In the lab, NaBiO3 (R-3) shows a = 5.56, c = 16.02 Å (diffraction). According to HSE06, ilmenite-type sodium bismuthate(V) has an a of 5.561 angstrom and a c lattice constant of 16.096 angstrom.
When Ce1 Co1 In5 (P4/mmm) is measured, a = 4.62, c = 7.56 Å (powder X-ray diffraction). At the rev-vdW-DF2 level, Ce1 Co1 In5 (space group P4/mmm, no. 123) shows an a of 4.612 angstrom and a c lattice constant of 7.529 angstrom.
When ZnO (P63mc) is measured, a = 3.249, c = 5.207 Å (wurtzite, 298 K, natural zincite). According to GGA-PBE, B4 zinc(II) oxide has an a of 3.279 angstrom and a c lattice constant of 5.293 angstrom.
In experiments on TlSe (I4/mcm), a = 8.04, c = 7.01 Å (TlSe type). According to r²SCAN+D3, tetragonal thallium monoselenide has an a of 8.048 angstrom and a c lattice constant of 7.037 angstrom.
According to HSE06+D3, Ge3 Mo5 (space group P63/mcm, no. 193) has an a of 7.311 angstrom and a c lattice constant of 5.007 angstrom.
In experiments on LiNbO3 (R3c), a = 5.148, c = 13.863 Å (single crystal, congruent composition). At the BLYP level, ferroelectric LN (space group R3c, no. 161) shows an a of 5.234 angstrom and a c lattice constant of 14.166 angstrom.
Experimentally, La2O2Te (I4/mmm) has a = 4.12, c = 13.1 Å (tetragonal). At the HSE06+D3 level, La2O2Te (lanthanum oxytelluride) (space group I4/mmm, no. 139) shows an a of 4.066 angstrom and a c lattice constant of 12.846 angstrom.
Measurements on Ir1 Sn1 Zr1 (P-62c) find a = 7.321, c = 7.322 Å (single crystal, single-crystal X-ray diffraction). At the rVV10 level, Ir1 Sn1 Zr1 (space group P-62c, no. 190) shows an a of 7.462 angstrom and a c lattice constant of 7.440 angstrom.
In experiments on Ce3Al (P63/mmc), a = 7, c = 5.42 Å (polycrystal, X-ray diffraction). At the LAK level, hexagonal Ce3Al shows an a of 7.089 angstrom and a c lattice constant of 5.575 angstrom.
Measurements on Pb5Ge3O11 (P3) find a = 10.19, c = 10.624 Å (ferroelectric, trigonal P3). According to r²SCAN+D4, Pb5Ge3O11 (lead germanate) (space group P3, no. 143) has an a of 10.226 angstrom and a c lattice constant of 10.709 angstrom.
When ZnSiP2 (I-42d) is measured, a = 5.4, c = 10.44 Å. At the vdW-DF3-opt2 level, chalcopyrite-type zinc silicon phosphide shows an a of 5.386 angstrom and a c lattice constant of 10.492 angstrom.
In experiments on CsPbBr3 (Pnma), a = 8.258 Å (powder XRD, on the paper's own axes). At the RPBE level, orthorhombic cesium lead tribromide shows an a of 8.670 angstrom, a unit cell dimension b of 12.192 angstrom and a c lattice constant of 8.547 angstrom.
As measured, CuGaS2 (I-42d) has a = 5.36, c = 10.49 Å (tetragonal). According to MS2, chalcopyrite CuGaS2 (space group I-42d) has an a of 5.323 angstrom and a c lattice constant of 10.527 angstrom.
As measured, LuVO4 (I41/amd) has a = 7.023, c = 6.231 Å (powder XRD at ambient conditions). According to B3LYP, zircon-type lutetium orthovanadate (space group I41/amd, no. 141) has an a of 7.085 angstrom and a c lattice constant of 6.268 angstrom.
As measured, Cu2 Rb1 S4 V1 (Ama2) has a = 7.382, b = 18.187, c = 5.413 Å (293 K, diffraction, on the paper's own axes). According to r²SCAN, Cu2 Rb1 S4 V1 (space group Ama2, no. 40) has an a of 7.404 angstrom, a unit cell dimension b of 18.397 angstrom and a c lattice constant of 5.391 angstrom.
When Bi2Ga4O9 (Pbam) is measured, a = 7.64, b = 8.114, c = 5.794 Å (293 K, diffraction, on the paper's own axes). According to r²SCAN, Bi2Ga4O9 (space group Pbam) has an a of 7.971 angstrom, a unit cell dimension b of 8.329 angstrom and a c lattice constant of 5.915 angstrom.
As measured, GaTe (C2/m) has a = 17.404, b = 4.077, c = 10.456 Å (on the paper's own axes). According to GGA-PBE, monoclinic GaTe (space group C2/m) has an a of 19.022 angstrom, a unit cell dimension b of 4.145 angstrom, a c lattice constant of 11.122 angstrom and an angle between the a and c axes of 109.34 °.
Experiment gives Sm2O3 (C2/m) a = 14.16, b = 3.621, c = 8.84 Å (powder X-ray diffraction, on the paper's own axes). According to vdW-DF2, Sm2O3 (space group C2/m) has an a of 14.714 angstrom, a unit cell dimension b of 3.679 angstrom, a c lattice constant of 9.069 angstrom and an angle between the a and c axes of 100.42 °.
Experiment gives RbCl (Fm-3m) a = 6.55 Å. At the HSE06 level, rock salt rubidium chloride shows an a of 6.660 angstrom.
When BaO2 (I4/mmm) is measured, a = 3.807, c = 6.83 Å. According to GGA-PBEsol, tetragonal barium peroxide has an a of 3.773 angstrom and a c lattice constant of 6.756 angstrom.
In experiments on SbI3 (R-3), a = 7.466, c = 20.89 Å (BiI3 type, rhombohedral, hexagonal axes). At the r²SCAN+rVV10 level, rhombohedral SbI3 (space group R-3) shows an a of 7.423 angstrom and a c lattice constant of 20.701 angstrom.
According to revTPSS, Au3 Y1 (space group Pmmn, no. 59) has an a of 4.965 angstrom, a unit cell dimension b of 6.068 angstrom and a c lattice constant of 5.108 angstrom.
At the HSEsol level, Ba1 Ga2 O8 Si2 (space group C2/c, no. 15) shows an a of 13.415 angstrom, a unit cell dimension b of 13.181 angstrom, a c lattice constant of 8.687 angstrom and an angle between the a and c axes of 100.79 °.
When ZrAu2 (I4/mmm) is measured, a = 3.53 Å (MoSi2 type). At the revTPSS level, ZrAu2 (space group I4/mmm) shows an a of 3.538 angstrom and a c lattice constant of 8.786 angstrom.